Simulation summary

| compound | symmetry | case | measured | method | remark | result |
|---|---|---|---|---|---|---|
| InBi | P4/nmm | - | volume = 29.88 Å³/atom (diffraction) | BEEF-vdW | - | volume 32.4 A^3/atom |
| GaN | Cmc21 | - | GaN (P63mc): Poisson's ratio = 0.255 (isotropic average of measured elastic constants), transverse speed of sound = 4.44 km/s (from the single-crystal elastic constants); GaN (wurtzite, P63mc): longitudinal speed of sound = 8 km/s, Debye temperature = 600 K | PET-OMAD-S (machine-learned potential) | - | C44 87.42 GPa; Poisson's ratio (Voigt–Reuss–Hill average) 0.263; polycrystalline longitudinal sound velocity 7.225 km/s; S-wave velocity of the polycrystalline material 4.096 km/s; θ_D from the mean sound velocity 602.8 K |
| AgPbF6 | P-1 | lattice parameters set to AgSnF6 values | - | optB88-vdW | - | density of states within about 0.2 eV of the Fermi energy 0.556 states/eV per atom |
| NbNiCu | I4mm | - | - | DFT-HSE06 | without LO-TO splitting | top zone-centre optical mode 259 1/cm |
| CsZnBiF6 | P312 | - | - | DFT-PBEsol | doubtful: two programs disagree under PBEsol | reciprocal of the direction-averaged inverse hole effective mass 5.893 m0 |
| LaNiGe2Si | I4mm | - | - | r²SCAN+rVV10 | - | out-of-plane (c-axis) ρλ product 46.89 10⁻¹⁶ Ω m² |
| Sb2S3 | R-3m | - | Sb2S3 (orthorhombic stibnite, Pnma): band gap = 1.7 eV (single crystal, optical absorption) | r²SCAN+rVV10 | - | calculated band gap 0.64 eV |
| PbCd3SSe3 | Pmm2 | - | - | DFT-r2SCAN | - | cell parameter a 4.342 angstrom; length of lattice vector b 9.094 angstrom; lattice constant c 6.136 angstrom; density 5.574 g/cm3; mean nearest-neighbor separation 2.653 angstrom |
| Sr5MgS6 | C2/m | +1.2% strain applied along the [010] axis | - | DFT-r2SCAN | - | total energy per atom referenced to zero strain 0.924 meV/atom; uniaxial stress σ (positive in tension) 0.943 GPa |
| InGa2Sb3 | Imm2 | - | - | DFT-PBEsol | - | volume 30.5 A^3/atom |
| B2S3 | Cmc21 | -0.5% uniaxial strain along [100] | - | r²SCAN+D3(BJ) | - | lowest zone-center optical phonon frequency (negative if imaginary) 164.4 1/cm; average ε_∞ 6.799; mean long-wavelength refractive index 2.608 |
| Cs2LiInCl6 | P-3m1 | - | Cs2LiInCl6 (R-3m): volume = 28.02 Å³/atom (diffraction) | vdW-DF-cx | - | volume 28.1 A^3/atom |